DFT results

- KPbSbBr6 (space group P-31c): r2SCAN shifted to the HSE06 gap + spin-orbit coupling zero-frequency electronic refractive index 2.12, optical dielectric constant 4.47, refractive index at 589 nm 2.26, birefringence Δn at long wavelengths 0.035, Δn at 589 nm 0.048, V-number 9.7
- Sr2RhTaO6 (space group Fm-3m): r2SCAN shifted to the HSE06 gap zero-frequency electronic refractive index 2.19, optical dielectric constant 4.78, refractive index at 589 nm 2.25, V-number 27, optical absorption edge at 1 μm⁻¹ (direct transitions only) 3.87 eV, computed excess of the optical onset over the energy gap 0.56 eV
- K5Te3 (space group I4/m): r2SCAN+rVV10 shifted to the HSE06 gap zero-frequency electronic refractive index 2.10, optical dielectric constant 4.43, refractive index at 589 nm 2.27, birefringence Δn at long wavelengths 0.301, Δn at 589 nm 0.493, optical absorption edge at 1 μm⁻¹ (direct transitions only) 2.83 eV
- Ra2SrSe3 (space group P-3m1, no. 164): r2SCAN+rVV10 shifted to the HSE06 gap zero-frequency electronic refractive index 2.17, optical dielectric constant 4.73, refractive index at 589 nm 2.29, birefringence Δn at long wavelengths 0.009, Δn at 589 nm 0.015, V-number 13
- CsRbAsH (space group Cm, no. 8): r2SCAN+rVV10 shifted to the HSE06 gap zero-frequency electronic refractive index 2.20, optical dielectric constant 4.86, refractive index at 589 nm 2.53, birefringence Δn at long wavelengths 0.079, Δn at 589 nm 0.394, optical absorption edge at 1 μm⁻¹ (direct transitions only) 2.03 eV
- USnTe4 (space group Cmc2_1, no. 36): r2SCAN+rVV10 shifted to the HSE06 gap zero-frequency electronic refractive index 3.89, optical dielectric constant 15.1, refractive index at 589 nm 4.44, birefringence Δn at long wavelengths 1.023, Δn at 589 nm 1.816, optical absorption edge at 1 μm⁻¹ (direct transitions only) 1.22 eV
- half-Heusler HfPdSn: r2SCAN shifted to the HSE06 gap zero-frequency electronic refractive index 4.08, optical dielectric constant 16.7, refractive index at 589 nm 5.17, optical absorption edge at 1 μm⁻¹ (direct transitions only) 1.76 eV, computed excess of the optical onset over the energy gap 1.19 eV, optical absorption edge at 10 μm⁻¹ (direct transitions only) 1.86 eV
- LuMnPO (space group Pmc21): r2SCAN shifted to the HSE06 gap zero-frequency electronic refractive index 3.63, optical dielectric constant 13.2, refractive index at 589 nm 3.69, birefringence Δn at long wavelengths 1.558, Δn at 589 nm 1.569, optical absorption edge at 1 μm⁻¹ (direct transitions only) 0.43 eV
- NaAgZn2Br6 (space group C2/c, no. 15): r2SCAN+rVV10 shifted to the HSE06 gap zero-frequency electronic refractive index 1.88, optical dielectric constant 3.54, refractive index at 589 nm 1.93, birefringence Δn at long wavelengths 0.024, Δn at 589 nm 0.029, V-number 27
- CsZnAs (space group P-6m2, no. 187): r2SCAN+rVV10 shifted to the HSE06 gap zero-frequency electronic refractive index 2.82, optical dielectric constant 7.96, refractive index at 589 nm 3.20, birefringence Δn at long wavelengths 0.675, Δn at 589 nm 0.756, optical absorption edge at 1 μm⁻¹ (direct transitions only) 1.23 eV
- LaAcNpN4 (space group I4mm, no. 107): r2SCAN shifted to the HSE06 gap zero-frequency electronic refractive index 2.94, optical dielectric constant 8.66, refractive index at 589 nm 3.34, birefringence Δn at long wavelengths 0.105, Δn at 589 nm 0.150, optical absorption edge at 1 μm⁻¹ (direct transitions only) 2.25 eV
- beta-Ag8SnSe6: r2SCAN shifted to the HSE06 gap zero-frequency electronic refractive index 3.01, optical dielectric constant 9.08, refractive index at 589 nm 3.24, birefringence Δn at long wavelengths 0.024, Δn at 589 nm 0.123, optical absorption edge at 1 μm⁻¹ (direct transitions only) 0.95 eV
- Li2HgInF8 (space group I-4m2): r2SCAN shifted to the HSE06 gap zero-frequency electronic refractive index 1.90, optical dielectric constant 3.61, refractive index at 589 nm 2.30, birefringence Δn at long wavelengths 0.553, Δn at 589 nm 1.253, optical absorption edge at 1 μm⁻¹ (direct transitions only) 1.98 eV
- Ba3ZnRu2O9 (space group P-3m1, no. 164): r2SCAN shifted to the HSE06 gap zero-frequency electronic refractive index 2.54, optical dielectric constant 6.44, refractive index at 589 nm 2.81, birefringence Δn at long wavelengths 0.014, Δn at 589 nm 0.040, optical absorption edge at 1 μm⁻¹ (direct transitions only) 2.80 eV
- PtSnTe (space group Pca2_1, no. 29): r2SCAN shifted to the HSE06 gap + spin-orbit coupling zero-frequency electronic refractive index 5.07, optical dielectric constant 25.7, refractive index at 589 nm 5.41, birefringence Δn at long wavelengths 0.116, Δn at 589 nm 0.267, optical absorption edge at 1 μm⁻¹ (direct transitions only) 0.47 eV
- GaC4N2H4I3 (space group P-1, no. 2): r2SCAN+rVV10 shifted to the HSE06 gap zero-frequency electronic refractive index 1.90, optical dielectric constant 3.61, refractive index at 589 nm 1.97, birefringence Δn at long wavelengths 0.178, Δn at 589 nm 0.218, V-number 17
- RhAsCl2 (space group P3m1, no. 156): r2SCAN+rVV10 shifted to the HSE06 gap zero-frequency electronic refractive index 2.60, optical dielectric constant 6.75, refractive index at 589 nm 2.84, birefringence Δn at long wavelengths 0.180, Δn at 589 nm 0.316, optical absorption edge at 1 μm⁻¹ (direct transitions only) 2.87 eV
- C4H15N5O5S (space group P-1): r2SCAN+rVV10 shifted to the HSE06 gap zero-frequency electronic refractive index 1.60, optical dielectric constant 2.57, refractive index at 589 nm 1.62, birefringence Δn at long wavelengths 0.123, Δn at 589 nm 0.134, V-number 49
- Nd(HSeO3)(SeO3)·2H2O (space group P2_12_12_1, no. 19): r2SCAN+rVV10 shifted to the HSE06 gap zero-frequency electronic refractive index 1.74, optical dielectric constant 3.02, refractive index at 589 nm 1.76, birefringence Δn at long wavelengths 0.022, Δn at 589 nm 0.023, V-number 44
- TeO2 (space group P-1): r2SCAN+rVV10 shifted to the HSE06 gap zero-frequency electronic refractive index 2.21, optical dielectric constant 4.87, refractive index at 589 nm 2.29, birefringence Δn at long wavelengths 0.247, Δn at 589 nm 0.292, V-number 19; vs experiment: TeO2 (alpha, tetragonal paratellurite, P41212): electronic permittivity = 5.38 (single crystal, along c, 300 K, FT-IR reflectance); TeO2 (phase not stated): refractive index = 2.26 (single crystal, at 630 nm, anomalous Bragg diffraction geometry); TeO2 (tellurite, Pbca): size of the birefringence = 0.35 (single crystal, at 671 nm)
- Na2Li2OsO6 (space group P-31m, no. 162): r2SCAN shifted to the HSE06 gap zero-frequency electronic refractive index 2.43, optical dielectric constant 5.89, refractive index at 589 nm 2.78, birefringence Δn at long wavelengths 0.141, Δn at 589 nm 0.254, optical absorption edge at 1 μm⁻¹ (direct transitions only) 2.67 eV
- Ag3(AsF6)Cl2 (space group C2/m, no. 12): r2SCAN shifted to the HSE06 gap zero-frequency electronic refractive index 1.70, optical dielectric constant 2.90, refractive index at 589 nm 1.73, birefringence Δn at long wavelengths 0.077, Δn at 589 nm 0.083, V-number 36
- Y2WO4(TeO3)2 (space group C2/c): r2SCAN shifted to the HSE06 gap zero-frequency electronic refractive index 2.12, optical dielectric constant 4.48, refractive index at 589 nm 2.17, birefringence Δn at long wavelengths 0.072, Δn at 589 nm 0.078, V-number 28
- LaGdHf2O7 (space group Imma, no. 74): r2SCAN shifted to the HSE06 gap zero-frequency electronic refractive index 2.01, optical dielectric constant 4.02, refractive index at 589 nm 2.04, birefringence Δn at long wavelengths 0.003, Δn at 589 nm 0.003, V-number 46
- indium(III) telluride (In2Te3) (space group Imm2, no. 44): r2SCAN+rVV10 shifted to the HSE06 gap zero-frequency electronic refractive index 3.01, optical dielectric constant 9.04, refractive index at 589 nm 3.66, birefringence Δn at long wavelengths 0.126, Δn at 589 nm 0.575, optical absorption edge at 1 μm⁻¹ (direct transitions only) 1.31 eV
- KLiTlF5 (space group C2/c, no. 15): r2SCAN shifted to the HSE06 gap zero-frequency electronic refractive index 1.46, optical dielectric constant 2.14, refractive index at 589 nm 1.48, birefringence Δn at long wavelengths 0.022, Δn at 589 nm 0.024, V-number 49
- Sr3ZnSb2O9 (space group P-3m1, no. 164): r2SCAN shifted to the HSE06 gap zero-frequency electronic refractive index 1.93, optical dielectric constant 3.73, refractive index at 589 nm 1.98, birefringence Δn at long wavelengths 0.018, Δn at 589 nm 0.022, optical absorption edge at 1 μm⁻¹ (direct transitions only) 3.45 eV
- SrCaBiCmO6 (space group P-1, no. 2): r2SCAN shifted to the HSE06 gap zero-frequency electronic refractive index 2.14, optical dielectric constant 4.56, refractive index at 589 nm 2.28, birefringence Δn at long wavelengths 0.056, Δn at 589 nm 0.077, V-number 6.6
- LiPbCeBr6 (space group P-31c, no. 163): r2SCAN+U shifted to the HSE06 gap zero-frequency electronic refractive index 1.84, optical dielectric constant 3.39, refractive index at 589 nm 1.88, birefringence Δn at long wavelengths 0.014, Δn at 589 nm 0.014, V-number 34
- Li4AlRh3O8 (space group R-3m): r2SCAN shifted to the HSE06 gap zero-frequency electronic refractive index 2.22, optical dielectric constant 4.95, refractive index at 589 nm 2.31, birefringence Δn at long wavelengths 0.226, Δn at 589 nm 0.261, V-number 18
- Ba3In2(PO4)4 (space group P2_1/c, no. 14): r2SCAN shifted to the HSE06 gap zero-frequency electronic refractive index 1.69, optical dielectric constant 2.86, refractive index at 589 nm 1.71, birefringence Δn at long wavelengths 0.008, Δn at 589 nm 0.008, V-number 66
- CdZnO2 (space group Cmc2_1, no. 36): r2SCAN shifted to the HSE06 gap zero-frequency electronic refractive index 2.21, optical dielectric constant 4.90, refractive index at 589 nm 2.28, birefringence Δn at long wavelengths 0.031, Δn at 589 nm 0.156, optical absorption edge at 1 μm⁻¹ (direct transitions only) 1.43 eV